Simulation summary

Crystal & Space group & System & Functional & Remark & Result & expt. \\
\hline
Cu2GeS3 & Cmc21 & (100) surface, 11.0 Å film & HSE & - & computed smallest direct gap 1.993 eV & bulk Cu2GeS3 (Cc): band gap 1.59 eV (exciton photoluminescence) \\
MnPd12Sb3 & P4/mmm & - & mBEEF & - & density of states within about 0.4 eV of the Fermi level 0.418 states/eV per atom; spin polarisation near the Fermi level -5.05 %; largest spin moment on one atom 4.266 μB & - \\
Li2AlGaSe4 & C2 & - & M08-SO & - & computed band gap 5.3 eV & - \\
Al₂CuNi(11-20) & No. 160 & 8.2 Å thick layer & LDA & - & work function 4.3 eV & - \\
MoReV₂S₈ & No. 25 & neutral S vacancy (next to 2 Re and 1 V), simulation box of 24 atoms & PBEsol+DMFT & - & largest lasting moment of a d shell in the paramagnet 0.273 μB; largest instantaneous moment of a d shell 1.803 μB & - \\
WCaO₄ & No. 15 & substitutional Re impurity at the W site, substitution level 1/4 & r2SCAN+rVV10 & - & net spin moment of the cell 1 μB & - \\
Fe₇Mn(100) & No. 65 & 5.6 Å thick layer & HSE12s & doubtful & work function 3.3 eV & - \\
InNbTaC & No. 187 & substitutional W impurity at the Ta site, substitution level 1/8 & BEEF-vdW & - & density of states within about 0.4 eV of the Fermi level 0.435 states/eV per atom & - \\
Pt₃Mo(110) & No. 47 & 9.0 Å thick layer & r²SCAN & - & work function 5.4 eV & - \\
CsRb2MgBr5 & Immm & Ca substituting for Rb, 1 in 8 & r²SCAN & doubtful & net spin moment of the cell 0.250 μB; largest spin moment on one atom 0.048 μB & - \\
Sn₃In₃Cu₄Sb₂ & No. 8 & - & HSE & - & density of states within about 0.4 eV of the Fermi level 0.313 states/eV per atom & - \\
AlMg₃Co₆Si₂ & No. 71 & - & LDA & - & computed band gap 0.0 eV & - \\
Cd₄Rb₄O₂SeS₃ & No. 1 & - & HSE & - & volume 26 Å³ per atom & - \\
Ni₃Fe & No. 69 & - & HISS & - & computed band gap 0.0 eV & - \\
TeS₂ & No. 5 & 2D sheet, 4 ML & rev-vdW-DF2 & - & computed smallest direct gap 1.462 eV & - \\
MnLiO₂ & No. 70 & substitutional Ag impurity at the Li site, substitution level 1/8 & GGA-PBEsol & - & substitution energy 4.7 eV & - \\
SnSb2Te4 & R-3m & Al substituting for Sn, 1 in 4 & r2SCAN+rVV10 & - & substitution energy 0.3 eV & - \\
SbSe₂ & No. 12 & 2D sheet, 2 ML & HSE12 & - & ionization potential 5.6 eV & - \\
Ni₃SrGe₂(10-10) & No. 194 & 6.9 Å thick layer & HSE & - & computed band gap 0.0 eV & - \\
AgPd₁₄Cr & No. 123 & substitutional In impurity at the Pd site (site 1 of 5), substitution level 1/28 & GGA-PBEsol & - & density of states within about 0.4 eV of the Fermi level 1.231 states/eV per atom; spin polarisation near the Fermi level 18.75 %; largest spin moment on one atom 2.822 μB & - \\
C14 Laves phase Mg₂Ba & - & neutral Mg vacancy (6-fold site), simulation box of 36 atoms & GGA-PBEsol & - & density of states within about 0.4 eV of the Fermi level 0.864 states/eV per atom & - \\
LuTaO4 & C2/m & - & MACE-MPA-0 (machine-learned potential) & - & energy of formation -3.4 eV per atom & - \\
Hf₄CN & No. 109 & - & HSE12s & - & computed band gap 0.0 eV & - \\
Zn₂RhIr₂Y₃Mg(010) & No. 38 & 12.3 Å thick layer & r2SCAN+SOC & doubtful: it includes the strain energy of another functional's geometry & surface energy 1.5 J/m² & - \\